When La2Hf2O5Se2 in I4/mmm, #139 is calculated with r²SCAN+D3(BJ), the volume is 18.4 Å³/atom.
When Cd6S5Te in P3m1, #156 is calculated with Stillinger-Weber (force field), the volume is 26.2 Å³/atom.
We ran LDA on wurtzite CdSe in P63mc, #186 (-2% biaxial strain in the (10-10) plane) and found that its volume is 27.1 Å³/atom. Experiment gives unstrained CdSe (P63mc) a volume of 28.05 Å³/atom (diffraction).
We ran r²SCAN on Ti2ZrVGe2 in P-4m2, #115 (-0.5% biaxial strain in the (001) plane) and found that its volume is 16.7 Å³/atom.
When ordered In0.25Ga0.75P in R3m, #160 is calculated with LDA, the volume is 21.0 Å³/atom.
When Ti6MoW3Al2 in I4mm, #107 is calculated with PET-OMat-S (machine-learned potential), the volume is 16.2 Å³/atom.
We ran r²SCAN on MgCd2SeTe2 in Cm, #8 (at 8 GPa) and found that its volume is 28.2 Å³/atom.
We ran GFN1-xTB (tight binding) on GaAl2P3 in P3m1, #156 (-2.4% uniaxial strain along [0001]) and found that its volume is 21.5 Å³/atom.
We ran MACE-MPA-0 (machine-learned potential) on Al2BiSbO8 in Immm and found that its volume is 11.1 Å³/atom.
When TiCuIn in P63/mmc, #194 is calculated with MACE-MPA-0 (machine-learned potential), the volume is 16.8 Å³/atom.
When Sc6AlGaSi4 in C2/m, #12 is calculated with r²SCAN+SOC, the volume is 18.7 Å³/atom.
We ran r²SCAN on BaMg2As2O8 in R-3 (at 4.5 GPa) and found that its volume is 12.1 Å³/atom.